First-principles data

compound  space group  system  lab value  method  remark  result
Mn2Hf2ZrS8  C2  -  -  r2SCAN meta-GGA  -  hole mass (harmonic mean over directions) 0.554 m_e; largest spin moment on one atom 4.383 μB; energy of mixing from Mn2Zr3S8 and Mn2Hf3S8 in the C2/m structure -1.027 meV/atom
rubidium platinum sulfide Rb2Pt3S4  #69  (110) face, 8.3 Å slab  -  r2SCAN meta-GGA  -  work function 4.3 eV
tin molybdenum selenide SnMoSe4  #8  -  -  DFT-LDA  -  density of states within about 0.2 eV of the Fermi level 0.464 states/eV per atom
RuCuAl4 intermetallic  #125  (100) face, 11.9 Å slab  -  PET-OMAD-S (machine-learned potential)  -  surface energy 1.8 J/m2
Nb4Ni3Pt intermetallic  #42  -  -  PET-OMat-S (machine-learned potential)  doubtful: the cell and its end members may not have kept one structure  energy of mixing from NbPt and NbNi in the Pmma structure 12.10 meV/atom
zinc arsenide ZnAs2  #96  -  ZnAs2 (P21/c): band gap = 0.9 eV (298 K)  PBEsol+D3(BJ)  -  computed band gap 0.9 eV
Pd3Nb6S16Br2  P1  middle pair  -  HISS  doubtful: it includes the strain energy of another functional's geometry  interaction energy of the pair (negative for attraction) -0.097 eV
Ti3VCN3  R3m  B substituting for N (site 2 of 3), 1 in 12  -  HSE03  -  density of states within about 0.4 eV of the Fermi level 0.343 states/eV per atom
aluminum arsenide AlAs  #136  Sn_As center, substitution level 1/16  undoped AlAs (zinc blende, F-43m): band gap = 2.2 eV (300 K)  HSE06 hybrid DFT  -  computed widest gap near the Fermi level 1.270 eV; computed gap between filled and empty levels 0.000 eV
Ge7SbSi16  Pm  middle pair  -  HSE06 hybrid DFT  doubtful: it includes the strain energy of another functional's geometry  interaction energy of the pair (negative for attraction) 0.190 eV
tantalum sulfide TaS2  #12  -  TaS2 (Fmm2): volume = 35.06 Å³/atom (diffraction)  rVV10  -  volume 20 Å³/atom
Al3As4In2P  #8  -  -  TM  -  computed smallest direct gap 1.316 eV
hafnium carbide Hf7C3  #166  neutral Vac_Hf center (site 1 of 4), hafnium-rich, 30 atoms/cell  -  r2SCAN meta-GGA  -  defect formation energy 3.2 eV
Cu6Ag4ZnCd intermetallic  #38  -  -  rMS-RPBEl  -  density of states within about 0.4 eV of the Fermi level 0.286 states/eV per atom
hexagonal GeMn3  #194  Na_Mn center, substitution level 1/18  -  r2SCAN meta-GGA  -  lattice constant a 5.548 Å; lattice constant c 4.458 Å; mean distance from the doped site to its 12 nearest neighbours 2.820 Å; change in volume per atom 5.610 %
Ag7Cu2  P-1  (100) surface, 14.4 Å film  -  MACE-MPA-0 (machine-learned potential)  doubtful: a label or description may not fit the structure that was computed  surface energy 0.9 J/m2
tantalum niobium tungsten sulfide Ta2NbWS8  #156  neutral Vac_Nb center, 48-site supercell, all Δμ = 0 relative to the elemental phases  -  PET-OMat-S (machine-learned potential)  doubtful: it includes the strain energy of another functional's geometry  defect formation energy 5.6 eV
Mg8SeTe7  Pmm2  -  -  PET-OMat-S (machine-learned potential)  -  bulk modulus 35 GPa
F6GeSr  #148  neutral Cu_i center, 32-atom supercell  -  GGA-PBEsol  -  net spin moment of the cell 1 μB; largest spin moment on one atom 0.447 μB
potassium sodium gold arsenide K3NaAu2As2  #6  -  -  HSE06 hybrid DFT  -  volume 28 Å³/atom
La6InSn2 intermetallic  #189  -  -  r2SCAN+D3(BJ)-ATM  -  density of states within about 0.2 eV of the Fermi level 1.185 states/eV per atom
yttrium scandium nitride YScN2  #65  P_N center (site 4 of 4), substitution level 1/24  -  GGA-PBEsol  -  substitution energy 2.6 eV
β′-MoO3  P21/c  -  MoO3 (orthorhombic alpha-MoO3, Pnma): band gap = 3.2 eV  HSE06 hybrid DFT  doubtful  computed widest gap near the Fermi level 2.656 eV; computed gap between filled and empty levels 2.656 eV
Heusler AlCu2Sc(110) slab  -  4.3 Å slab  -  r2SCAN meta-GGA  -  mean distance to the nearest neighbour 2.533 Å; distance between the film's outermost nuclei 2.691 Å; shortest distance between two atoms 2.495 Å